Within LDA, GeSi2 (Imm2) (at 2 GPa) is found to have an atomic volume of 19.8 A^3/atom.
TiNiGe half-Heusler was studied in LDA, where its atomic volume equals 14.3 A^3/atom.
Within vdW-DF-cx, cubic BaZrO3 (Pm-3m) is found to have an atomic volume of 14.8 A^3/atom. In the lab, it shows a volume of 14.73 Å³/atom (diffraction).
inverse perovskite Ba3PbO (-2.4% isotropic strain within the (001) plane) was studied in MACE-MPA-0 (machine-learned potential), where its atomic volume equals 32.9 A^3/atom. Experiment gives unstrained Ba3PbO (Pm-3m) a volume of 32.54 Å³/atom (diffraction).
Within r2SCAN, magnesium metasilicate (Cm) is found to have an atomic volume of 10.1 A^3/atom. Measurements on MgSiO3 (Pbca) find a volume of 10.42 Å³/atom (diffraction).
K2BiAsSnS6 (P3) was studied in MACE-MPA-0 (machine-learned potential), where its atomic volume equals 27.8 A^3/atom.
NaFeAs (P4/nmm) (+1.2% biaxial strain in the (001) plane) was studied in PBEsol, where its atomic volume equals 17.3 A^3/atom.
Within PBEsol, Ba2TiPbO6 (P4/mmm) is found to have an atomic volume of 14.1 A^3/atom.
Within r2SCAN, LiNbO3-type InFeO3 (R3c) (-1% isotropic strain within the (11-20) plane) (remark: not the ground state) is found to have an atomic volume of 11.3 A^3/atom. Measurements on unstrained InFeO3 (P63/mmc) find a volume of 11.67 Å³/atom (296 K, diffraction).
Within EAM (force field), PdPb4 (Ccce) (+1% strain applied along the [010] axis) is found to have an atomic volume of 29.0 A^3/atom.
Nb4VN5 (I4/mmm) (+1% isotropic strain within the (100) plane) was studied in MACE-MPA-0 (machine-learned potential), where its atomic volume equals 10.7 A^3/atom.
Within PBEsol, ordered InSb0.75P0.25 (P-43m) is found to have an atomic volume of 32.1 A^3/atom.
Within PET-MAD-S 1.6+D3(BJ) (machine-learned potential), CaPbHfTiO6 (I-4) (-2% isotropic strain within the (110) plane) is found to have an atomic volume of 12.1 A^3/atom.
Within PBEsol, FeCo2 (P-6m2) (+1.2% biaxial strain in the (0001) plane) is found to have an atomic volume of 10.6 A^3/atom.
Ni3Pd3Sn2 (Pm) was studied in WC, where its atomic volume equals 14.3 A^3/atom.
KHg2 (Imma) (-2.4% strain applied along the [100] axis) was studied in PET-MAD-S 1.6 (machine-learned potential), where its atomic volume equals 31.6 A^3/atom. In the lab, unstrained KHg2 (Imma) shows a volume of 30.55 Å³/atom (diffraction).
In7NP3As3 (Imm2) (+1.5% isotropic strain within the (001) plane) was studied in GFN1-xTB (tight binding), where its atomic volume equals 25.7 A^3/atom.
PZT 50/50 (P4/mmm) was studied in PBEsol, where its atomic volume equals 13.1 A^3/atom.
Ta2TiSi6 (C222) was studied in MACE-MPA-0 (machine-learned potential), where its atomic volume equals 14.3 A^3/atom.
Within PBE, Fe3CoB4 (Imm2) (-0.5% strain applied along the [100] axis) is found to have an atomic volume of 8.0 A^3/atom.
chromium thiophosphate (C2/m) (NSP calculation) was studied in optB88-vdW, where its atomic volume equals 18.1 A^3/atom. Experimentally, CrPS4 (C2) has a volume of 20.16 Å³/atom (diffraction).
ordered W0.8Mo0.2 (R-3m) was studied in PET-OMAD-S (machine-learned potential), where its atomic volume equals 15.6 A^3/atom.
Within LDA, VSSe (P3m1) (remark: doubtful) is found to have an atomic volume of 17.3 A^3/atom.
Within PBEsol, tantalum phosphide (P-6m2) (-1.5% isotropic strain within the (11-20) plane) is found to have an atomic volume of 15.3 A^3/atom.
Bi2SSeTe (R3m) (-0.5% isotropic strain within the (0001) plane) was studied in SevenNet-l3i5+D3(BJ) (machine-learned potential), where its atomic volume equals 28.7 A^3/atom.
Within PBE, PtNiGeSi (Pm) is found to have an atomic volume of 14.2 A^3/atom.
Within PET-OMat-S (machine-learned potential), LiBaGaP2 (I-4m2) is found to have an atomic volume of 21.6 A^3/atom.
AlB2N3 (P63/mmc) (at 1.5 GPa) was studied in PBE+D3(BJ), where its atomic volume equals 10.7 A^3/atom.
Nb2AsP (Pc) (-1.5% uniaxial strain along [100]) was studied in r2SCAN, where its atomic volume equals 16.6 A^3/atom.
Within PBE, antifluorite magnesium plumbide (-3% strain applied along the [001] axis) is found to have an atomic volume of 27.1 A^3/atom. Experiment gives unstrained Mg2Pb (Fm-3m) a volume of 26.62 Å³/atom (diffraction).
Within LDA, Ge2BiSbS5 (R3m) is found to have an atomic volume of 21.8 A^3/atom.
Sn4S2SeTe (C2/m) (+0.5% isotropic strain within the (100) plane) was studied in PET-OMat-S (machine-learned potential), where its atomic volume equals 27.6 A^3/atom.